Computed values

With r²SCAN+rVV10, we obtain for Zr2B [R-3m] a theoretical density of 6.33 g/cm3, an energy above the convex hull of competing phases of 35 meV/atom, a cohesive energy per atom of 6.60 eV per atom and a DOS(EF) of 0.52 per eV per atom.
With DFT-r2SCAN, we obtain for HfCu2 [P6/mmm] a formation energy per atom of -0.14 eV per atom.
With r²SCAN+rVV10, we obtain for a (001) slab of Ag2CdGeTe4 [I-4] (remark: may be polar) a specific surface energy of 0.50 J m⁻².
With DFT-r2SCAN, we obtain for a (0001) slab of Pt2GaSi2 [P6_3/mmc] an adsorption energy of intact H2S (r²SCAN) of -0.27 eV.
With r²SCAN+rVV10, we obtain for CuCd2GaTe4 [I-42m] a particle elongation (Gibbs–Wulff construction) of 1.04, a flatness of the equilibrium crystal habit of 1, a largest {hkl} Wulff area fraction of 60 %, a weighted surface energy γ̄ (Wulff shape) of 0.43 J m⁻², a nanoparticle formation energy (size 5 nm) of -0.289 eV per atom and a sphericity of the Wulff shape of 0.92.
With DFT-r2SCAN, we obtain for Ti15TcN8 [Imm2] a volume per atom of 12.2 A^3/atom.
Calculations on CrPd5As [P4/mmm] with DFT-r2SCAN yield a net spin moment of 0.00 μB per atom.
With r²SCAN+U, we obtain for langasite-type Ba3Fe3TaSi2O14 (remark: the magnetic order is undecided) a largest local moment of 3.81 Bohr magnetons, a volume magnetization μ0M of 0.17 T and an energetic preference for ferromagnetism over the lowest-lying alternative ordering of -20 meV per magnetic atom.
Calculations on ZnAlPS [R3m] with DFT-r2SCAN yield a lowest E_f (antisite pair) of 0.54 eV.
With r²SCAN+rVV10, harmonic, we obtain for ZrOTe [P4/nmm] a r2SCAN wavenumber of the lowest Γ-point optical phonon (negative when imaginary) of 74 1/cm, a max. phonon frequency at q = 0 (r2SCAN, without NAC) of 552 1/cm, a min. cell-doubling phonon freq. (r2SCAN, imaginary as negative) of 21 1/cm, a softest unstable phonon frequency calculated with the r2SCAN functional (negative, or 0 if there is none) of 0 1/cm, an ω_max (r2SCAN) of 605 1/cm and a phonon DOS centroid (r2SCAN) of 245 1/cm.
With DFT-r2SCAN, we obtain for TiFe31Pd32 [I4/mmm] a formation energy per atom of -0.14 eV per atom.
Calculations on a (0001) slab of ZrMn6Ge6 [P6/mmm] with RPBE yield a specific surface energy of 1.34 J m⁻².
With DFT-r2SCAN, we obtain for a (001) slab of HgS2O7 [P2_1/c] a specific surface energy of 0.21 J m⁻².
Calculations on Li2BeGeO4 [I-4] with DFT-HSE06 yield a calculated bandgap energy of 6.53 eV.
Calculations on AlGe [Pbca] with DFT-r2SCAN yield a volume per atom of 20.2 A^3/atom.
Measurements on Bi12GeO20 (I23) find a band gap of 3.25 eV (optical). With DFT-HSE06, we obtain for Bi12GeO20 [I23] a calculated direct band gap of 3.97 eV and a calculated band gap including spin-orbit coupling of 3.28 eV.
With r²SCAN+rVV10, we obtain for a (001) slab of PdSnSe3 [C2/m] an ionization potential (IP) of 5.84 eV.
With DFT-r2SCAN, we obtain for a (13-1) slab of Cd15Be8AuO24 [P1] a specific surface energy of 0.93 J m⁻².
Calculations on ZnNiGeO4 [Pnma] with DFT-HSE06 yield a volume per atom of 10.9 A^3/atom.
With DFT-r2SCAN, we obtain for a neutral N vacancy in Zr3CoN [Cmcm] (N-rich) an E_f of 4.34 eV.
With the study of adsorption in HSE06+D4 (starting from r²SCAN+rVV10's structures), we obtain for a (110) slab of Sr4Sb2O [I4mm] (remark: at this coverage) an energy change on hydrogen adsorption using the HSE06 hybrid functional with Grimme's D4 dispersion of 0.42 eV.
With DFT-r2SCAN, we obtain for MoGeSi [P4/nmm] a volume per atom of 15.0 A^3/atom.
Calculations on F_i in LaNb3O9 [C2/m] with r²SCAN, against HSE06's band edges yield a donor ionization energy of 2.71 eV, a deepest defect level measured from the nearest band edge of 1.23 eV and an acceptor charge transition level referenced to the VBM of 1.23 eV.
Calculations on a (001) slab of Nb5AlC2 [Immm] with DFT-r2SCAN yield a specific surface energy of 1.98 J m⁻².
With DFT-r2SCAN, we obtain for MnFeAs [P-62m] a net spin moment of 0.00 μB per atom.
With DFT-r2SCAN, we obtain for Lu12Ta3ReO28 [C2] a volume per atom of 12.7 A^3/atom.
Calculations on MgCdZn2Te4 [I-42m] with r²SCAN+rVV10 yield a theoretical density of 5.22 g/cm3, an energy above the convex hull of competing phases of 17 meV/atom and a cohesive energy per atom of 2.70 eV per atom.
Calculations on CsI5 [Cmcm] with G0W0 with spin-orbit coupling yield a calculated bandgap energy of 2.37 eV.
With DFT-r2SCAN, we obtain for a (101) slab of Zr3TaN2 [Cmcm] a specific surface energy of 2.09 J m⁻².
Calculations on neutral Vac_Se in Y2ZnSe [Cmcm] with DFT-r2SCAN yield a change in net magnetic moment per vacancy of 0.00 Bohr magnetons.
With r²SCAN+rVV10, we obtain for a (0001) slab of BaGeTeO6 [P-6c2] a specific surface energy of 1.08 J m⁻².
Calculations on Mg3NF3 [Pm-3m] with G0W0 from r²SCAN, before the exciton yield a calculated fundamental gap from G0W0 without electron–hole interaction of 7.11 eV.